Q: What does hybrid DFT (HSE06) give for a (0001) film of Ir3Rh (about 11 Å thick)?
A: The density of electronic states g(E) within roughly 0.2 eV on either side of the Fermi level is 0.805 states/eV per atom.

Q: What does r2SCAN+D3(BJ)-ATM give for a free-standing 2D crystal of Mo2TaS6 in #8 (N = 2 layers)?
A: The WF is 6.00 eV.

Task: estimate the rVV10 result for a free-standing 2D crystal of ZnSnS2 in #186 (1 layer thick) (remark: doubtful).
Answer: electron affinity χ 3.30 eV

Task: estimate the TASK result for In-site Pb (PbIn) (site 3 of 3) in AlIn6P7 in #5 (1 out of 12).
Answer: total spin moment per cell 1 μB and largest atomic spin magnetic moment 0.119 μB

Q: What does SG4 give for the (110) surface of MgHfNiCu in F-43m (4.4 Å film) (remark: doubtful: it includes the strain energy of another functional's geometry)?
A: The surface energy γ is 1.64 J/m2.

Q: What does DFT (r2SCAN) give for the Bi4Sc5Te (110) surface in #87 (13.2 Å slab)?
A: The density of electronic states g(E) within roughly 0.2 eV on either side of the Fermi level is 0.311 states/eV per atom.

Task: estimate the r2SCAN+rVV10 result for MgCuIn4 in I4/mcm.
Answer: density of electronic states g(E) within roughly 0.4 eV on either side of the Fermi level 0.270 states/eV per atom

Task: estimate the OFR2 result for PdPtMn2 in #47 (remark: not the ground state).
Answer: density of electronic states g(E) within roughly 0.2 eV on either side of the Fermi level 0.337 states/eV per atom, average electron speed at the Fermi level 6.987 10⁵ m/s, electron spin polarization in an energy window around EF -21.65 % and largest atomic spin magnetic moment 3.952 μB
In the lab, PdPtMn2 (alloy, P4/mmm) shows an ordered moment of 4.09 μB (for Mn, 296 K, neutron powder diffraction).

Task: estimate the DFT (r2SCAN) result for PdSrTe in #187.
Answer: density of electronic states g(E) within roughly 0.2 eV on either side of the Fermi level 0.043 states/eV per atom

Q: What does hybrid DFT (HSE06) give for Cu-site Ta (TaCu) in Cu3Pt in #221 (1 out of 24)?
A: The density of electronic states g(E) within roughly 0.4 eV on either side of the Fermi level is 0.207 states/eV per atom.

Task: estimate the DFT (PBEsol) result for the AlCo3Mn2 (010) surface in #65 (5.9 Å slab).
Answer: calculated energy gap 0.00 eV

Q: What does BEEF-vdW give for a neutral vacancy on the Ni sublattice (VNi) (site 2 of 2) in Ni6PtCo in #187 (24-atom supercell)?
A: The density of electronic states g(E) within roughly 0.4 eV on either side of the Fermi level is 1.465 states/eV per atom, the electron spin polarization in an energy window around EF is -68.68 %, the total spin moment per cell is 17.25 μB and the largest atomic spin magnetic moment is 1.878 μB.